DFT results

Formula	Space group	Case	expt.	Theory	Volume [Å³/atom]
InGa2PSb2	Imm2	-	-	GGA-PBEsol	27.4
potassium copper hydride (KCuH3)	I4/mcm	+1.2% [110] uniaxial strain	-	PET-OMat-S+D3(BJ) (machine-learned potential)	11.1
VAsO5	P-1	+2% biaxial strain in the (001) plane	unstrained VAsO5 (P21/c): volume 11.92 Å³/atom (298 K, diffraction)	vdW-DF2	16.3
strontium niobium titanium oxide (Sr2NbTiO6)	P4/mmm	-	-	PET-MAD-S 1.6 (machine-learned potential)	12.6
B1 Ga1 Sb2	R3m	-	-	GGA-PBEsol	23.4
potassium manganese gallium fluoride (KMnGaF6)	Imma	-	-	PBE+U	16.4
calcium zinc oxide (Ca5ZnO6)	P-6m2	-	-	optB88-vdW	15.9
potassium hexachlorostannate(IV) (K2SnCl6)	P2_1/c	ε_biax = +2.4% in the (010) plane	unstrained K2SnCl6 (P4/mnc): volume 27.61 Å³/atom (diffraction)	PET-OMat-S (machine-learned potential)	31.9
C8 Ge1 Si7	R3m	-	-	GFN1-xTB (tight binding)	11.4
titanium monoselenide (TiSe)	P6_3/mmc	-	volume 17.06 Å³/atom (diffraction)	PET-OMAD-S (machine-learned potential)	16.5
magnesium zinc oxide (MgZn4O5)	I-4	ε_biax = +2% in the (001) plane	-	GGA-PBEsol	11.9
Sb2S3	C2/m	-	Sb2S3 (Pnma): volume 24.33 Å³/atom (225 K, diffraction)	SevenNet-0+D3(BJ) (machine-learned potential)	23.1
Pd	Fm-3m	-	volume 14.71 Å³/atom (diffraction)	GGA-PBE	15.5
Li2VBiO6	R3	-1% biaxial strain in the (0001) plane	-	GGA-PBEsol	10.8
C3 Ge1 Si4	P-43m	+2% [111] uniaxial strain	-	PW91	13.3
Ge1 Si1 W1	Cmcm	+1.6% [100] uniaxial strain	-	DFT-LDA	14.1
Cd7 S4 Se4 Sn1	Cmmm	-	-	GGA-PBEsol	21.3
PbSnBi2 intermetallic	P3m1	ε_biax = +1.5% in the (0001) plane	-	GGA-PBE	39.5
La2NiO4	I4/mmm	-	volume 13.52 Å³/atom (diffraction)	SevenNet-l3i5 (machine-learned potential)	13.7
C3 Ge2 Si3	Cmm2	ε_biax = +1.5% in the (001) plane	-	GGA-PBE	13.8
Fe4Co5Pt intermetallic	Cmmm	+0.5% [001] uniaxial strain	-	GGA-PBEsol	11.5
K4CuAgP2	C2/m	+1.5% biaxial strain in the (100) plane	-	GGA-PBEsol	26.8
Na7LiB4O10	P1	+2% biaxial strain in the (001) plane	-	GGA-PBE	11.8
ZrNb7N8	Cmmm	-	-	r²SCAN	10.9